Within r2SCAN+rVV10, Hf5Au3B (P63/mcm) is found to have a mean atomic volume of 18.0 Å3/atom. Mn4NBr5 (P31m) was studied in r2SCAN+U+rVV10, where its mean atomic volume equals 25.4 Å3/atom. Within DFT (PBEsol), orthorhombic GaCoSc (Cmcm) is found to have a mean atomic volume of 14.5 Å3/atom. Within DFT (r2SCAN), monoclinic HfSc2CaO6 (P21) is found to have a mean atomic volume of 11.9 Å3/atom. Within r2SCAN+rVV10, monoclinic GaAgRb2I6 (P21/c) is found to have a mean atomic volume of 37.1 Å3/atom. Within r2SCAN+U, monoclinic Mn2Sr4O7 (C2/m) is found to have a mean atomic volume of 14.1 Å3/atom. Within DFT (r2SCAN), CoGa4 (Im-3m) is found to have a mean atomic volume of 16.7 Å3/atom. monoclinic Mn2OF3 (C2/m) was studied in r2SCAN+rVV10, where its mean atomic volume equals 11.8 Å3/atom. Within DFT (r2SCAN), CaMnGa2Ge (P4/nmm) is found to have a mean atomic volume of 19.5 Å3/atom. orthorhombic LuGdO2Te (Cmce) was studied in DFT (r2SCAN), where its mean atomic volume equals 19.0 Å3/atom. Li2Ca2(CO3)3 (Cm) was studied in DFT (PBE), where its mean atomic volume equals 11.9 Å3/atom. Within DFT (PBE), MgRh4SbAs2 (P4/mmm) is found to have a mean atomic volume of 17.8 Å3/atom. rhombohedral dilead trioxide (Pb2O3) (R-3c) was studied in DFT (r2SCAN), where its mean atomic volume equals 17.9 Å3/atom. When Pb2O3 (P21/c) is measured, the volume is 15.28 Å³/atom (diffraction). Within r2SCAN+rVV10, monoclinic Bi5Y3Se12 (Cm) is found to have a mean atomic volume of 29.0 Å3/atom. Within DFT (r2SCAN), orthorhombic Re2YB2 (Fddd) is found to have a mean atomic volume of 14.9 Å3/atom. Within r2SCAN+rVV10, cubic rubidium chloroplatinate (Rb2PtCl6) (Fm-3m) is found to have a mean atomic volume of 26.3 Å3/atom. In experiments on Rb2PtCl6 (Fm-3m), the volume is 26.82 Å³/atom (diffraction). Within DFT (r2SCAN), ZrNiRu2B2 (Cmmm) is found to have a mean atomic volume of 11.8 Å3/atom. orthorhombic ScCuSrS3 (Cmcm) was studied in r2SCAN+rVV10, where its mean atomic volume equals 19.8 Å3/atom. triclinic ordered HfMoI2.5Cl4.5 (P1) was studied in r2SCAN+U, where its mean atomic volume equals 35.6 Å3/atom. Within r2SCAN+U, trigonal Mn5Cs2O9 (P-3m1) is found to have a mean atomic volume of 14.1 Å3/atom. Within DFT (r2SCAN), Gd2BrCl3 (P3m1) is found to have a mean atomic volume of 28.4 Å3/atom. Within DFT (PBE), hexagonal CrRbCl3 is found to have a mean atomic volume of 27.3 Å3/atom. Within DFT (r2SCAN), half-Heusler lithium zinc antimonide is found to have a mean atomic volume of 20.4 Å3/atom. α-molybdenum(V) chloride was studied in r2SCAN+U+rVV10, where its mean atomic volume equals 25.0 Å3/atom. Experimentally, MoCl5 (C2/m) has a volume of 25.90 Å³/atom (diffraction).